Calculated properties

Compound, Symmetry, System, Functional, Remark, Result, observed
Cr2Rh3, "I4/mmm, No. 139", -, TM, -, density of states N(E) averaged over approximately E_F ± 0.2 eV 1.039 states/eV per atom; spin polarization near E_F 36.80 %; maximum spin magnetic moment on a single atom 2.124 μB, -
BaPd2S4, "P2_1/m, No. 11", "(001) biaxial strain, ε = -1.6%", r²SCAN, -, longest Pd–X distance (X = first-shell neighbor) 2.347 Å; strain perpendicular to the (001) plane 1.903 %, -
AlYZn, "P6_3/mmc, No. 194", -, GGA-PBEsol, "doubtful: the average over energy may be far from the value at the Fermi level itself, and can even change the other way", density of states N(E) averaged over approximately E_F ± 0.2 eV 0.620 states/eV per atom, -
AlO3Ti, "Pnma, No. 62", +1.5% strain applied along the [010] axis, GGA-PBEsol, -, atomic volume 9.0 A^3/atom, -
BaSrCoVO6, F-43m, -, HSE, -, calculated minimum direct band gap 2.635 eV, -
HIrS2, "Pmn2_1, No. 31", -, MACE-MPA-0 (machine-learned potential), doubtful: it includes the strain energy of another functional's geometry, formation energy from the elements -0.27 eV/atom, -
CoGa5LaNi, "C2/c, No. 15", -, SevenNet-0 (machine-learned potential), -, v_t (polycrystal) 1.714 km/s; Θ_D (elastic) 223.8 K, -
AgCuNiSn, "Pmmm, No. 47", using the AgCuPdSn cell parameters, r2SCAN+rVV10, -, density of states N(E) averaged over approximately E_F ± 0.2 eV 0.469 states/eV per atom; mean carrier speed at the Fermi energy 6.851 10⁵ m/s; maximum spin magnetic moment on a single atom 0.000 μB, -
1T-silicon ditelluride, -, +2.4% strain applied along the [1-100] axis, HSE06+D3(BJ), -, mean carrier speed at the Fermi energy 5.374 10⁵ m/s; E(ε) − E(0) 2.526 meV per atom; uniaxial tensile stress (negative in compression) 1.530 GPa, -
oxygen, "C2/m, No. 12", pressurized to 3 GPa, r2SCAN+D3(BJ), doubtful, effective mass of electrons 1.38 m_0, -
AsCrIr5, "P4/mmm, No. 123", -, GGA-PBEsol, -, net magnetic moment μ 0.11 μB per atom, -
YGe3, I4/mmm, -, r²SCAN, -, mass density 6.325 g/cm³; nearest-neighbor distance averaged over all atoms 2.823 Å; length of lattice vector a 7.762 Å; c-axis length 10.70 Å; mean bond length between the Ge site and its 5 nearest neighbours 2.808 Å, -
AgMgPt3Si, "R3m, No. 160", -, GGA-PBEsol, -, atomic volume 15.8 A^3/atom, -
potassium hydrogen fluoride, "P6_3/mmc, No. 194", using the TlHF2 cell parameters, GGA-PBEsol, -, polycrystalline shear modulus in the Voigt-Reuss-Hill approximation 6.73 GPa; Young's modulus (Voigt–Reuss–Hill average) 16.75 GPa; C11 18.77 GPa; C12 4.92 GPa; C13 5.29 GPa, -
CuF2, Pa-3, -, r²SCAN, -, atomic volume 10.2 A^3/atom, CuF2 (P21/c): volume 11.45 Å³/atom (diffraction)
FeMn2Pt3, "P3m1, No. 156", -, MACE-MPA-0 (machine-learned potential), not the ground state, polycrystalline shear modulus in the Voigt-Reuss-Hill approximation 59.24 GPa; Young's modulus (Voigt–Reuss–Hill average) 156.6 GPa; ν_H 0.322; aggregate compressional wave velocity V_P 3.965 km/s; v_t (polycrystal) 2.032 km/s; Θ_D (elastic) 278.0 K, -
LaNbO6Pb2, "C2/m, No. 12", -, r²SCAN, -, mass density 7.918 g/cm³; nearest-neighbor distance averaged over all atoms 2.126 Å; length of lattice vector a 10.05 Å; b lattice parameter 5.898 Å; c-axis length 6.284 Å; conventional unit-cell parameter β 123.3 deg, -
C14H6Br2O2, "P-1, No. 2", pressurized to 8 GPa, r2SCANh, -, calculated bandgap energy 1.55 eV, -
N5WZr4, "R-3m, No. 166", -, MACE-MPA-0 (machine-learned potential), -, polycrystalline shear modulus in the Voigt-Reuss-Hill approximation 107.1 GPa; Young's modulus (Voigt–Reuss–Hill average) 281.9 GPa; C11 404.0 GPa; C12 182.4 GPa; C13 193.2 GPa; C33 348.1 GPa, -
BaNbO6PbTi, "I4/mmm, No. 139", -, LAK, -, calculated bandgap energy 0.00 eV, -
Bi2FeIrO8, "Cmmm, No. 65", -, r²SCAN, -, atomic volume 12.7 A^3/atom, -
C7H3IN4, "P2_1, No. 4", pressurized to 1.5 GPa, HSE06+D3(BJ), -, calculated minimum direct band gap 3.526 eV; direction-averaged hole mass m_h (harmonic mean) 1.450 m_0, -
C4H3BrN2, P21/c, at 3 GPa, r2SCAN+D3(BJ), without LO-TO splitting, ω_max(Γ) 3208 cm⁻¹, -
tungsten monophosphide, "P6_3/mmc, No. 194", -, r²SCAN, -, mass density 12.26 g/cm³; nearest-neighbor distance averaged over all atoms 2.457 Å; length of lattice vector a 3.116 Å; c-axis length 13.83 Å; mean bond length between the P site and its 6 nearest neighbours 2.497 Å, "WP (MnP type, Pnma): density 12.06 g/cm³ (direct density measurement)"